Compound  Space group  System  Functional  Result  expt.
CeRh2Si2  I4/mmm  -  DFT-PBEsol  cell length a 4.039 Å; unit cell dimension c 10.03 Å  a = 4.09, c = 10.18 Å (ThCr2Si2-type tetragonal, literature value)
HgNaF3  R3c  -  DFT-r2SCAN  cell length a 5.849 Å; unit cell dimension c 14.88 Å  -
Ni6Pt2FeMn3  Pmm2  -  DFT-PBEsol  cell length a 3.568 Å; b-axis lattice constant 5.127 Å; unit cell dimension c 7.755 Å  -
In2PdPtBa  P4/nmm  -  DFT-r2SCAN  cell length a 4.795 Å; unit cell dimension c 10.69 Å  -
UB2O6  -  Si substituting for B in a sheet, 1 in 6  DFT-PBEsol  cell length a 4.292 Å; b-axis lattice constant 13.04 Å; thickness between the outermost atoms 3.549 Å; average bond length at the dopant site (3 nearest neighbors) 1.563 Å; relative change in area per atom 5.714 %  -
rutile-like CoC4N6  -  point defect S_N (next to 1 C), site fraction 1/24  DFT-r2SCAN  cell length a 6.782 Å; b-axis lattice constant 6.783 Å; unit cell dimension c 7.143 Å; mean dopant–nearest-neighbour distance 1.548 Å; relative change in volume per atom 1.933 %  -
ordered InSe0.75S0.25  Imm2  -  r2SCAN+D3(BJ)  cell length a 3.984 Å; b-axis lattice constant 33.52 Å; unit cell dimension c 6.897 Å  -
NbIn  I4/mmm  Pb substituting for In, 1 in 12  DFT-r2SCAN  cell length a 9.995 Å; unit cell dimension c 3.434 Å; average bond length at the dopant site (12 nearest neighbors) 3.224 Å; relative change in volume per atom 0.652 %  -
AlRu2Sc8  Cm  point defect Y_Sc (5-fold site), site fraction 1/24  DFT-r2SCAN  cell length a 8.073 Å; b-axis lattice constant 14.77 Å; unit cell dimension c 4.875 Å; average bond length at the dopant site (5 nearest neighbors) 3.085 Å; relative change in volume per atom 0.932 %  -
zinc-blende BeO  -  point defect S_O, site fraction 1/27  DFT-r2SCAN  cell length a 3.842 Å; average bond length at the dopant site (4 nearest neighbors) 1.908 Å; relative change in volume per atom 3.675 %  -
Ca2Pd4ZnGe3  P-4m2  Ag substituting for Pd (site 1 of 3), 1 in 16  DFT-r2SCAN  cell length a 4.295 Å; unit cell dimension c 10.18 Å; average bond length at the dopant site (4 nearest neighbors) 2.606 Å; relative change in volume per atom 0.445 %  -
Y3Ca  P-6m2  point defect Sr_Y (next to 12 Y), site fraction 1/27  DFT-r2SCAN  cell length a 3.701 Å; unit cell dimension c 12.04 Å; average bond length at the dopant site (12 nearest neighbors) 3.715 Å; relative change in volume per atom 0.853 %  -
TiAl3-type InPd3  -  point defect Lu_Pd (site 1 of 2), x_Lu = 16.7%  DFT-r2SCAN  cell length a 4.690 Å; unit cell dimension c 6.273 Å; average bond length at the dopant site (12 nearest neighbors) 2.935 Å; relative change in volume per atom 7.322 %  -
palmierite-type Nb2Ba3O8  -  point defect Sc_Nb, site fraction 1/4  DFT-r2SCAN  cell length a 6.014 Å; unit cell dimension c 21.71 Å; average bond length at the dopant site (4 nearest neighbors) 1.969 Å; relative change in volume per atom 0.041 %  -
Zn3LaSi  I4mm  -  DFT-r2SCAN  cell length a 4.198 Å; unit cell dimension c 10.64 Å  -
Ni2RhV  P4/mmm  -  DFT-r2SCAN  cell length a 3.569 Å; unit cell dimension c 3.701 Å; density 9.556 g/cm³; average nearest-neighbor distance 2.523 Å; average bond length from V to its 12 closest atoms 2.555 Å  -